DFT results

Measurements on unstrained CaTiO3 (I4/mcm) find a volume of 11.76 Å³/atom (298 K, diffraction). We ran PBEsol on tetragonal calcium titanium oxide [I4/mcm] (+1.6% axial strain in the [100] direction) and found that its volume is 11.2 Å³/atom.

Measurements on HfPo (P63/mmc) find a volume of 23.95 Å³/atom (diffraction). When HfPo [P63/mmc] is calculated with WC, the volume is 25.4 Å³/atom.

When BiVF6 [R-3] is calculated with r²SCAN (remark: doubtful: two programs disagree under PBEsol), the volume is 14.9 Å³/atom.

When Ti5Si3 (P63/mcm) is measured, the volume is 15.57 Å³/atom (diffraction). We ran AM05 on pentatitanium trisilicide [P63/mcm] and found that its volume is 15.0 Å³/atom.